| Crystal | Space group | Case | measured | Method | Remark | Result |
|---|---|---|---|---|---|---|
| β-SiC | - | - | volume = 10.35 Å³/atom (diffraction) | revPBE | - | cell volume per atom 10.6 Å3/atom |
| PdPb2 | I4/mcm | +1% biaxial strain in the (001) plane | - | PBEsol | - | electronic DOS in a window of about ±0.2 eV centered on the Fermi energy 0.484 states/eV per atom; strain energy E_s 1.724 meV/atom; direction-averaged in-plane stress σ_ip (positive for tension) 1.246 GPa |
| L12 TiPt3 | Pm-3m | +1.2% biaxial strain in the (001) plane | - | PBEsol | - | electronic DOS in a window of about ±0.2 eV centered on the Fermi energy 0.433 states/eV per atom; average band velocity magnitude at E_F 2.599 10⁵ m/s; strain energy E_s 4.499 meV/atom; direction-averaged in-plane stress σ_ip (positive for tension) 4.193 GPa |
| AgFeO2 | Cmcm | +3% uniaxial strain along [100] | - | HSE03 | - | maximum spin magnetic moment on a single atom 4.063 Bohr magnetons |
| La2MoO6 | R-3 | - | La2MoO6 (I-42m): band gap = 3.65 eV (powder, absorption edge from reflection spectrum) | GW (G₀W₀@PBEsol) | - | calculated E_gap 3.94 eV |
| Ag2HN | R3m | - | - | PET-MAD-S 1.6 (machine-learned potential) | - | cell volume per atom 13.2 Å3/atom |
| GeSi2C2Sn | P3m1 | - | - | PBEsol | - | lattice parameter along the a axis 3.492 angstrom; c lattice constant 17.60 angstrom; crystallographic density D_x 4.851 g/cm3; average distance from each atom to its closest neighbor 2.087 angstrom; shortest bond length from C to its first coordination sphere 1.882 angstrom; maximum first-shell bond length around carbon 2.203 angstrom |
| MoCr2 | Fd-3m | - | - | LDA | - | electronic DOS in a window of about ±0.2 eV centered on the Fermi energy 1.615 states/eV per atom |
| Si2CGe | P3m1 | - | - | r2SCAN+D3(BJ) | - | electronic DOS in a window of about ±0.2 eV centered on the Fermi energy 0.181 states/eV per atom |
| rocksalt YSe | - | -2% biaxial strain in the (001) plane | - | MACE-MPA-0 (machine-learned potential) | - | minimum optical phonon frequency ω_min at the Γ point (imaginary modes negative) 164.4 cm^-1 |
| TaNb3C2N2 | I4/mmm | -1.5% biaxial strain in the (001) plane | - | PET-OMat-S (machine-learned potential) | - | cell volume per atom 10.9 Å3/atom |
| ScGa2Al2N5 | P-1 | - | - | PET-OMat-S+D3(BJ) (machine-learned potential) | - | E_f -1.02 eV/atom |
| TaNbC2 | R-3m | - | - | PBEsol | - | cell volume per atom 11.0 Å3/atom |
| GeCP2H5I3 | Amm2 | - | - | PBE+D3(BJ) | - | electron effective mass m* 0.35 m_0 |
| Si8C7Ge | Pm | -1% biaxial strain in the (100) plane | - | PBEsol | - | electronic DOS in a window of about ±0.4 eV centered on the Fermi energy 0.077 states/eV per atom; strain energy E_s 3.229 meV/atom; direction-averaged in-plane stress σ_ip (positive for tension) -3.981 GPa |
| Pb2ZrGeN4 | Cm | - | - | HSE06 | - | calculated lowest direct bandgap 2.964 eV |
| Pb2TiTaO6 | P4/mmm | - | - | MACE-MPA-0 (machine-learned potential) | - | cell volume per atom 13.3 Å3/atom |
| hexagonal Ge2Sb2Te5 | P-3m1 | +2% uniaxial strain along [11-20], other dimensions held | - | optB88-vdW | - | harmonic mean of the directional hole effective masses 0.110 m_0; strain energy E_s 2.772 meV/atom; stress along the uniaxial loading direction (positive for tension) 1.388 GPa |
| Sc3AlN4 | Cmmm | +2% uniaxial strain along [001] | - | LDA | - | strain energy E_s 5.073 meV/atom; stress along the uniaxial loading direction (positive for tension) 7.969 GPa |
| GaAlN2 | P3m1 | -2% biaxial strain in the (0001) plane | - | PBEsol | without LO-TO splitting | highest optical phonon frequency at Γ 718 cm^-1 |
| Pb3ZrSn2O9 | Cmmm | - | - | PBEsol | - | cell volume per atom 13.8 Å3/atom |
| InGaN2 | P3m1 | -1% uniaxial strain along [11-20] | - | MACE-MPA-0 (machine-learned potential) | - | cell volume per atom 13.8 Å3/atom |
| Ru2IrNi | Pmm2 | - | - | PBEsol | - | maximum first-shell bond length around iridium 2.703 angstrom |
| Nb2VN3 | P-6m2 | - | - | r2SCAN | - | electronic DOS in a window of about ±0.2 eV centered on the Fermi energy 0.109 states/eV per atom |